{"compound": "triclinic NiCO5", "space_group": "P1, triclinic", "system": "↑↓↑↓ spin order", "method": "r2SCAN+rVV10", "theoretical band gap E_g [eV]": 1.22}
{"compound": "trigonal Ti3HfGe2", "space_group": "P-3m1, trigonal", "method": "MS-B86bl", "cell volume per atom [Å³ per atom]": 16.6}
{"compound": "cyclododecasulfur (sulfur)", "system": "-1.5% biaxial strain parallel to (001)", "measured": "S (Pnnm): a = 4.725, b = 9.104, c = 14.532 Å (diffraction, on the paper's own axes); unstrained S (cyclododecasulfur (S12), orthorhombic, Pnnm): density 2.02 g/cm³ (single crystal, X-ray)", "method": "r2SCAN+D3(BJ)", "length of lattice vector a [angstrom]": 4.558, "b-axis lattice constant [angstrom]": 8.973, "unit-cell edge length c [angstrom]": 14.66, "D_calc [g/cc]": 2.130, "avg. NN distance r_NN [angstrom]": 2.048, "shortest bond length from S to its first coordination sphere [angstrom]": 2.047}
{"compound": "monoclinic C2H5N3S3", "space_group": "Cc, monoclinic", "method": "r2SCAN+D3(BJ)", "cell volume per atom [Å³ per atom]": 11.8}
{"compound": "cubic TlMoCl6", "space_group": "Fm-3m, cubic", "method": "DFT-PBEsol", "cell volume per atom [Å³ per atom]": 39.7}
{"compound": "orthorhombic TiZr3Se4", "space_group": "Fdd2, orthorhombic", "system": "-2.4% biaxial strain parallel to (100)", "method": "DFT-r2SCAN", "mean density of states in a window of roughly ±0.4 eV centred on E_F [states/eV per atom]": 0.481, "strain energy [meV atom⁻¹]": 14.52, "mean in-plane normal stress in the tension-positive convention [GPa]": -5.088}
{"compound": "monoclinic C10H10Br4", "space_group": "P21/c, monoclinic", "system": "P = 4 GPa", "method": "MACE-MPA-0+D3(BJ) (machine-learned potential)", "remark": "without LO-TO splitting", "highest phonon wavenumber at q = 0 (without LO–TO splitting) [1/cm]": 3187}
{"compound": "monoclinic Nb4Ti", "space_group": "C2/m, monoclinic", "system": "+0.8% uniaxial deformation along [100]", "method": "DFT-PBEsol", "cell volume per atom [Å³ per atom]": 17.3}
{"compound": "ScTiCo2", "space_group": "P4/mmm", "method": "optB86b-vdW", "remark": "doubtful: it includes the strain energy of another functional's geometry", "enthalpy of formation [eV per atom]": -0.43}
{"compound": "monoclinic Cu8PtFe2", "space_group": "C2/m, monoclinic", "method": "EAM (force field)", "G_Hill [GPa]": 47.38, "E_Hill [GPa]": 123.8, "Poisson's ratio (Voigt–Reuss–Hill average)": 0.307, "longitudinal sound velocity v_l (polycrystalline) [km/s]": 4.036, "isotropic aggregate V_S [km/s]": 2.131, "Debye temperature derived from elastic moduli [K]": 311.6}
{"compound": "cubic ZnCo2Fe", "space_group": "Fm-3m, cubic", "method": "DFT-r2SCAN", "D_calc [g/cc]": 8.718, "avg. NN distance r_NN [angstrom]": 2.455, "length of lattice vector a [angstrom]": 5.669, "Zn-site bond length averaged over the 8 nearest neighbours [angstrom]": 2.455}
{"compound": "triclinic C2H6N10O2", "space_group": "P-1, triclinic", "system": "-2% biaxial strain parallel to (001)", "method": "r2SCAN+D4", "remark": "doubtful", "direction-averaged hole mass m_h (harmonic mean) [m₀]": 3.910}
{"compound": "rhombohedral MoSrF6", "space_group": "R-3m, rhombohedral", "method": "DFT-r2SCAN", "enthalpy of formation [eV per atom]": -3.27}
{"compound": "Ti3Nb3Pt2", "space_group": "R32", "method": "DFT-HSE06", "theoretical band gap E_g [eV]": 0.00}
{"compound": "monoclinic C5H5ClISb", "space_group": "P21/m, monoclinic", "method": "HLE16", "remark": "doubtful", "average electron effective mass [m₀]": 1.43}
{"compound": "hexagonal barium oxide (BaO)", "space_group": "P63mc, hexagonal", "method": "DFT-PBEsol", "C11 [GPa]": 72.81, "C12 [GPa]": 76.00, "C13 [GPa]": 23.91, "C33 [GPa]": 58.42, "C44 [GPa]": 19.62}
{"compound": "trigonal MoNbCN", "space_group": "P3m1, trigonal", "method": "DFT-PBEsol", "mean density of states in a window of roughly ±0.2 eV centred on E_F [states/eV per atom]": 0.399}
{"compound": "monoclinic IrNi3Co4", "space_group": "P2/m, monoclinic", "method": "vdW-DF2", "magnetic moment per atom [μB per atom]": 1.09}
{"compound": "TaCuTe5", "space_group": "Cmcm", "method": "rev-vdW-DF2", "remark": "doubtful: it includes the strain energy of another functional's geometry", "enthalpy of formation [eV per atom]": -0.18}
{"compound": "monoclinic Ni3Pd3FeMn", "space_group": "C2/m, monoclinic", "method": "SevenNet-0 (machine-learned potential)", "enthalpy of formation [eV per atom]": -0.06}
{"compound": "tetragonal Al3CoPtRu", "space_group": "P4mm, tetragonal", "system": "+3% biaxial strain parallel to (001)", "method": "PET-OMat-S (machine-learned potential)", "cell volume per atom [Å³ per atom]": 13.8}
{"compound": "tetragonal Co5Fe3Mn2", "space_group": "P4/mmm, tetragonal", "system": "P = 12 GPa", "method": "DFT-PBEsol", "cell volume per atom [Å³ per atom]": 9.7}
{"compound": "rhombohedral AgKCl3", "space_group": "R-3c, rhombohedral", "system": "initial space group R-3c", "method": "DFT-r2SCAN", "refractive index at 589 nm": 0.740, "k at 589 nm": 0.910, "refractive index at 193 nm": 1.743, "k at 193 nm": 0.474}
{"compound": "NaF5", "space_group": "I41/amd", "system": "at 5 GPa", "method": "GW (G₀W₀@r2SCAN)", "theoretical band gap E_g [eV]": 2.18}
{"compound": "fergusonite yttrium niobate", "space_group": "C2/c, monoclinic", "system": "-0.75% biaxial strain parallel to (010)", "method": "DFT-PBEsol", "strain energy [meV atom⁻¹]": 1.586, "mean in-plane normal stress in the tension-positive convention [GPa]": -2.675}
{"compound": "NiSiP2", "space_group": "P-4m2", "method": "DFT-r2SCAN", "mean density of states in a window of roughly ±0.2 eV centred on E_F [states/eV per atom]": 0.392, "average Fermi velocity [10⁵ m/s]": 5.132}
{"compound": "trigonal CuMnLi14O9", "space_group": "P3, trigonal", "system": "+2% biaxial strain parallel to (0001)", "method": "DFT-r2SCAN", "remark": "doubtful: the cells may be in different spin or electronic states, so their differences needn't come from the stated change", "shortest bond length from Li to its first coordination sphere [angstrom]": 1.897}
{"compound": "monoclinic Ta2TiWO8", "space_group": "Cm, monoclinic", "method": "DFT-r2SCAN", "theoretical band gap E_g [eV]": 0.00}
{"compound": "monoclinic Co4V3NbSi4", "space_group": "Pm, monoclinic", "method": "PET-OMat-S (machine-learned potential)", "enthalpy of formation [eV per atom]": -0.62}
{"compound": "NbW", "space_group": "Amm2", "system": "-1.6% uniaxial strain along [001]", "method": "DFT-PBEsol", "cell volume per atom [Å³ per atom]": 16.4}
{"compound": "tetragonal Ni4Nb2TaHfSi8", "space_group": "I4mm, tetragonal", "system": "ferromagnetic configuration", "method": "DFT-PBEsol", "length of lattice vector a [angstrom]": 5.052, "unit-cell edge length c [angstrom]": 17.21, "D_calc [g/cc]": 7.597, "avg. NN distance r_NN [angstrom]": 2.440}
{"compound": "rhombohedral GaPbAg2La4", "space_group": "R-3m, rhombohedral", "system": "+3.6% uniaxial deformation along [11-20]", "method": "optB88-vdW", "mean density of states in a window of roughly ±0.2 eV centred on E_F [states/eV per atom]": 0.957}